Al9Co3U2 in #63
functional: r2SCAN
volume: 15.6 Å³ per atom

CuLaO3 in #167
functional: r2SCAN+rVV10
volume: 11.4 Å³ per atom
measured: volume 11.54 Å³/atom (diffraction)

ordered Hf2.5Zr0.5C2N in #12
functional: r2SCAN
volume: 12.3 Å³ per atom

Ag3PS4 in #31
functional: HSE06
volume: 22.0 Å³ per atom
measured: volume 21.32 Å³/atom (diffraction)

Nb15OsIn16O48 in #146
functional: r2SCAN+rVV10
volume: 15.7 Å³ per atom

ordered Ag2GaBSe3.875S0.125 in #1
functional: HSE06
volume: 22.0 Å³ per atom

SmBr3 in #63
functional: r2SCAN+rVV10
volume: 29.1 Å³ per atom

Ni3P2O8 in #64
functional: r2SCAN+U
volume: 9.7 Å³ per atom
measured: Ni3P2O8 (P21/c): volume 10.65 Å³/atom (diffraction)

ZrTa3C in Pnma
functional: r2SCAN
volume: 16.2 Å³ per atom

MgAlCrS4 in Imma
functional: HSE06
volume: 18.8 Å³ per atom

Zr4Sr4O11 in #6
functional: r2SCANh
volume: 14.6 Å³ per atom

Ba3SeO6 in #148
functional: HSE06
volume: 15.7 Å³ per atom

CaFe2O4-type Y2SrO4
functional: r2SCAN
volume: 14.6 Å³ per atom
measured: volume 14.58 Å³/atom (diffraction)

Ta4Pd3Te16 in C2/m
functional: r2SCAN+rVV10
volume: 27.2 Å³ per atom
measured: volume 26.26 Å³/atom (diffraction)

Pd5Li2Si in #55
functional: r2SCAN
volume: 13.5 Å³ per atom

U2Tc in Cmmm
functional: r2SCAN+rVV10
volume: 18.5 Å³ per atom

ordered Mg0.5Cd0.25Zn0.25S in #121
functional: HSE06
volume: 22.6 Å³ per atom

HfMnF6 in #225
functional: r2SCAN+U
volume: 17.4 Å³ per atom

PbMgB2O6 in #148
functional: r2SCAN+rVV10
volume: 10.0 Å³ per atom

BiPr15I16O80 in #5
functional: r2SCAN
volume: 14.9 Å³ per atom

AgK in #166
functional: rev-vdW-DF2
volume: 40.1 Å³ per atom

K2Rb2OCl2 in #139
functional: r2SCAN+rVV10
volume: 30.1 Å³ per atom

AlRbO2 in #227
functional: r2SCAN+rVV10
volume: 16.0 Å³ per atom
measured: volume 15.47 Å³/atom (diffraction)

Ti6O in #162, non-spin-polarized
functional: r2SCAN
volume: 15.2 Å³ per atom
measured: Ti6O (P-31m): volume 15.43 Å³/atom (diffraction)